Sc2AlGaO6 (R3), +3.6% biaxial strain in the (0001) plane by PBE → harmonic average of the effective mass of holes over crystal directions 0.945 m_0, ΔE vs. the undeformed cell 32.41 meV atom⁻¹, mean in-plane normal stress in the tension-positive convention 13.52 GPa
C (Fd-3m), -0.5% biaxial strain in the (111) plane by PBE (remark: without LO-TO splitting) → highest phonon wavenumber at q = 0 (without LO–TO splitting) 1311 1/cm [lab value: unstrained C (diamond, Fd-3m): highest zone-centre phonon = 1333 cm⁻¹ (single crystal, confocal micro-Raman)]
trigonal ZrTiVN3 (P3m1) by PBEsol → V/N 10 Å³/atom
cubic HfGeSi4N8 (F-43m) by PET-MAD-S 1.6+D3(BJ) (machine-learned potential) (remark: without LO-TO splitting) → highest phonon wavenumber at q = 0 (without LO–TO splitting) 1059 1/cm